crystal, symmetry, experimental value, theory, remark, result
InB5O8(OH)2, #5, -, r2SCAN, -, max. phonon frequency 2349 cm⁻¹; highest longitudinal-optic mode frequency at the Brillouin zone centre 2246 cm⁻¹; mean phonon frequency 740 cm⁻¹; Debye temperature from the first moment of the phonon density of states 1420 K; maximum phonon gap 491 cm⁻¹; zero-point vibrational energy (ZPVE) 137.7 meV atom⁻¹
tellurium(IV) oxide, #2, "TeO2 (P43212): Debye temperature = 231.9 K (single crystal, 303 K, from elastic constants, resonant ultrasound elastic constants)", r²SCAN+rVV10, -, max. phonon frequency 757 cm⁻¹; highest longitudinal-optic mode frequency at the Brillouin zone centre 755 cm⁻¹; mean phonon frequency 327 cm⁻¹; Debye temperature from the first moment of the phonon density of states 627 K; maximum phonon gap 0 cm⁻¹; zero-point vibrational energy (ZPVE) 60.8 meV atom⁻¹
SrLaON, R3m, -, r2SCAN, -, max. phonon frequency 509 cm⁻¹; highest longitudinal-optic mode frequency at the Brillouin zone centre 508 cm⁻¹; mean phonon frequency 216 cm⁻¹; Debye temperature from the first moment of the phonon density of states 414 K; maximum phonon gap 13 cm⁻¹; zero-point vibrational energy (ZPVE) 40.2 meV atom⁻¹
Ba2SrIrO6, #12, -, r2SCAN, -, max. phonon frequency 755 cm⁻¹; mean phonon frequency 282 cm⁻¹; Debye temperature from the first moment of the phonon density of states 540 K; maximum phonon gap 156 cm⁻¹; zero-point vibrational energy (ZPVE) 52.4 meV atom⁻¹; cV(298 K) 0.317 J/g·K
Sr3Ge2P4, P21/c, -, r²SCAN+rVV10, -, max. phonon frequency 377 cm⁻¹; highest longitudinal-optic mode frequency at the Brillouin zone centre 377 cm⁻¹; mean phonon frequency 188 cm⁻¹; Debye temperature from the first moment of the phonon density of states 361 K; maximum phonon gap 21 cm⁻¹; zero-point vibrational energy (ZPVE) 35.0 meV atom⁻¹
Ba3Sb2O, #55, -, r²SCAN+rVV10, -, max. phonon frequency 347 cm⁻¹; mean phonon frequency 118 cm⁻¹; Debye temperature from the first moment of the phonon density of states 226 K; maximum phonon gap 42 cm⁻¹; zero-point vibrational energy (ZPVE) 21.9 meV atom⁻¹; cV(298 K) 0.215 J/g·K
CoMnS2, #115, -, r²SCAN+rVV10, "has imaginary modes; may be too low, without LO-TO splitting", max. phonon frequency 331 cm⁻¹
Ba2SrSi6O12N2, P-3, -, r2SCAN, -, max. phonon frequency 1139 cm⁻¹; highest longitudinal-optic mode frequency at the Brillouin zone centre 1139 cm⁻¹; mean phonon frequency 483 cm⁻¹; Debye temperature from the first moment of the phonon density of states 927 K; maximum phonon gap 139 cm⁻¹; zero-point vibrational energy (ZPVE) 89.9 meV atom⁻¹